crystal	space group	case	theory	remark	result	measured
cubic PtGe (platinum monogermanide)	F-43m, no. 216	-	DFT (LDA)	-	heat of formation -0.12 eV atom⁻¹	PtGe (Pnma): formation enthalpy -90.79 kJ/mol, or -0.4705 eV/atom (direct synthesis calorimetry)
tetragonal Zn2SSe	P-4m2, no. 115	-	DFT-PBEsol	-	heat of formation -0.73 eV atom⁻¹	-
scheelite strontium tungstate	I4_1/a, no. 88	+2.4% uniaxial strain along [001]	DFT-PBEsol	without LO-TO splitting	maximum zone-center phonon frequency (no LO-TO splitting) 911 cm⁻¹	unstrained SrWO4 (I41/a): highest zone-centre phonon 921 cm⁻¹ (room-temperature Raman scattering)
monoclinic Zn5S3Se2	Cm, no. 8	+3% uniaxial strain along [001]	DFT-r2SCAN	-	volume 21.1 Å³/atom	-
BAs	-	sheet	HSE06@PBE	-	VBM depth below vacuum 5.11 eV	-
monoclinic Sn2GeSiO8	P2/m, no. 10	+4.5% biaxial strain in the (001) plane, other dimensions held	DFT-PBEsol	-	average nearest-neighbor distance 1.941 Å; minimum first-shell coordination distance d_min of O 1.796 Å; distance from O to its farthest first-shell neighbor 2.322 Å	-
orthorhombic CaSnO2Se	Amm2, no. 38	-	CHGNet 0.3.0 (machine-learned potential)	-	volume 17.9 Å³/atom	-
BN (boron nitride)	-	2D sheet	DFT-r2SCAN	-	VBM depth below vacuum 6.04 eV	-
orthorhombic RuCoIrTiSi8	Pmm2, no. 25	on the lattice of RuCoIrNiSi8	DFT-PBEsol	-	average nearest-neighbor distance 2.307 Å; mean distance between the titanium site and the 8 closest atoms 2.483 Å	-
orthorhombic YAlSe3	Imma, no. 74	-	revTPSS	doubtful: it includes the strain energy of another functional's geometry	heat of formation -1.28 eV atom⁻¹	-
rhombohedral ScSbSe2Te	R3m, no. 160	-	SevenNet-0+D3(BJ) (machine-learned potential)	without LO-TO splitting	maximum zone-center phonon frequency (no LO-TO splitting) 237 cm⁻¹	-
T′-neodymium cuprate	-	-3% biaxial strain in the (001) plane	DFT-r2SCAN	-	magnetic moment 0.83 μB per atom	-
SiGe11	P3m1	-1.5% uniaxial strain along [11-20]	DFT-PBE	-	cell parameter a 4.035 Å; lattice parameter c 20.03 Å; crystal density 4.909 g cm⁻³; average nearest-neighbor distance 2.462 Å; minimum first-shell coordination distance d_min of Si 2.440 Å; distance from Si to its farthest first-shell neighbor 2.460 Å	-
rhombohedral YV3B4O12	R32, no. 155	-	PBE+U	-	cell parameter a 9.661 Å; lattice parameter c 7.714 Å	-
trigonal AuInTe2	P3m1, no. 156	-	PET-OMat-S (machine-learned potential)	-	volume 34.8 Å³/atom	-
trigonal Pb3HfZr2O9	P3m1, no. 156	+1.5% biaxial strain in the (0001) plane	LAK	-	conduction-band effective mass 0.39 m₀	-